Calculated properties

[PBE+D3(BJ)] SnS2 (Fd-3m) (remark: without LO-TO splitting): top zone-centre optical mode = 314 cm-1 [observed: SnS2 (P-3m1): highest zone-centre phonon = 339 cm⁻¹ (single crystal, room-temperature far-infrared reflectivity)]
[PET-MAD-S 1.6 (machine-learned potential)] Pb2SSe (R-3m), +1.5% biaxial strain in the (0001) plane, other dimensions held (remark: without LO-TO splitting): top zone-centre optical mode = 181 cm-1
[PET-MAD-S 1.6 (machine-learned potential)] PbGeSi4 (Imm2) (remark: without LO-TO splitting): top zone-centre optical mode = 467 cm-1
[PET-OMat-S (machine-learned potential)] ordered Si₀.₅Ge₀.₅ (P3̄m1, trigonal), (0001)-plane biaxial strain: +2.4% (remark: without LO-TO splitting): top zone-centre optical mode = 458 cm-1 [observed: Si0.5Ge0.5 (diamond-type random alloy, Fd-3m): highest zone-centre phonon = 490 cm⁻¹ (film, 300 K, Raman scattering)]
[vdW-DF-cx] InScSiS (P3m1, trigonal) (remark: without LO-TO splitting): top zone-centre optical mode = 321 cm-1
[PET-OMat-S (machine-learned potential)] Si5C4Ge (R3m) (remark: without LO-TO splitting): top zone-centre optical mode = 864 cm-1
[PET-OMAD-S (machine-learned potential)] ordered Cd₀.₅Zn₀.₅O (P3m1, trigonal) (remark: without LO-TO splitting): top zone-centre optical mode = 532 cm-1
[DFT (PBEsol)] ordered AlP₀.₄As₀.₆ (R3m, rhombohedral) (remark: without LO-TO splitting): top zone-centre optical mode = 448 cm-1